Computed values

We ran MACE-MPA-0 (machine-learned potential) on the (10-10) face of Nb2GaC (P6_3/mmc) (thickness t = 5.4 Å) and found that its surface energy is 2.30 J/m2.
We ran DFT (PBEsol) on O-site N (NO) (site 4 of 4) in BaSrTi2O6 (P4mm) (dopant: N, 4.17%) and found that its net spin moment of the cell is 1.001 μB and its largest spin moment on one atom is 0.365 μB.
We ran DFT (PBEsol) on Ti2SeS (P-6m2) and found that its lattice constant a is 3.277 Å, its lattice constant c is 6.599 Å, its density is 5.594 g/cm³, its mean distance to the nearest neighbour is 2.483 Å and its shortest distance between two atoms is 2.454 Å.
When the (11-20) surface of PbMgSSe (R3m) (8.0 Å film) is calculated with rSCAN, the electron affinity is 3.18 eV.
When undoped MgSiN2 (wurtzite-type superstructure, orthorhombic, Pna21) is measured, the band gap is 5.6 eV (powder, X-ray absorption and emission spectroscopy). We ran HSE06@PBE on a neutral N vacancy (VN) (site 1 of 2) in orthorhombic MgSiN2 (Pna2_1) (supercell of 32 atoms) and found that its computed widest gap near the Fermi level is 1.833 eV, its computed gap between filled and empty levels is 1.231 eV, its net spin moment of the cell is 1 μB and its largest spin moment on one atom is 0.142 μB.
We ran DFT (PBEsol) on the (010) face of In2GaAl2P5 (Cm) (thickness t = 4.0 Å) (remark: doubtful: it includes the strain energy of another functional's geometry) and found that its surface energy is 0.69 J/m2.
We ran DFT-LDA on HfTi2Fe (P4/mmm) and found that its lowest optical phonon at the zone centre (negative if imaginary) is 131.3 cm⁻¹.
We ran DFT (r2SCAN) on the (11-20) surface of WC-type NbN (P-6m2) (8.8 Å film) and found that its surface energy is 3.20 J/m2.